First-principles data

compound  symmetry  case  theory  volume per atom [Å^3/atom]  measured
Na2MnRhP2  P4/nmm  -  r2SCAN meta-GGA  18.1  -
Mg$_6$SiSb$_2$Te  Cmmm  -  DFT (PBE)  28.1  -
Eu$_2$CoSi$_3$  Fmmm  -  DFT (PBE)  20.3  -
CsCoWCl$_6$  Pmma  -  r2SCAN+U+rVV10  29.4  -
Rb$_2$LiLuF$_6$  Fm$\bar{3}$m  -  r2SCAN meta-GGA  15.2  -
N$_3$S$_4$Br  P2$_1$/m  -  r2SCAN+D4  23.0  -
LuTiGe  I4/mmm  spin polarisation off  r2SCAN meta-GGA  19.9  -
TmPd6Cu  Fm-3m  -  r2SCAN meta-GGA  15.5  -
CuAuS  I4/mmm  spin polarisation off  HSE06 hybrid DFT  21.3  -
CoVReO7  Cmc21  -  r2SCAN+U  18.5  -
SnF2  I4mm  -  optB86b-vdW  16.8  SnF2 (P212121): volume 18.11 Å³/atom (diffraction)
LiSr$_2$Mg$_2$N$_3$  P3m1  -  r2SCAN+rVV10  14.2  -
Li$_3$V$_5$O$_8$  R$\bar{3}$m  -  r2SCAN+U  9.2  -
ZrPt  Cmcm  -  r2SCAN meta-GGA  19.1  ZrPt (Pm-3m): volume 18.13 Å³/atom (diffraction)
NaLiLa$_2$S$_4$  R$\bar{3}$m  -  r2SCAN+rVV10  24.0  -
MnRhH2  P4/mmm  -  r2SCAN meta-GGA  8.0  -
RbSiF5  Pna21  -  PBE0  15.3  -
Ca$_2$LaPbN  P4/mmm  -  DFT (PBE)  25.1  -
YMnGe  P4/nmm  -  r2SCAN meta-GGA  20.0  YMnGe (Pnma): volume 19.69 Å³/atom (diffraction)
Cs$_2$Bi$_4$OF$_{12}$  F$\bar{4}$3m  -  r2SCAN+rVV10  19.6  -
Cr$_3$AlB$_4$  Pmmm  -  DFT (PBE)  8.7  volume 8.83 Å³/atom (diffraction)
BaRh$_6$Sb$_4$  P$\bar{6}$m2  -  r2SCAN meta-GGA  18.9  -
Tl$_2$Cu$_3$O$_4$  I4/mmm  -  rev-vdW-DF2  17.2  -
Sr2YTaO6  P21/c  -  r2SCAN meta-GGA  14.1  volume 14.04 Å³/atom (293 K, diffraction)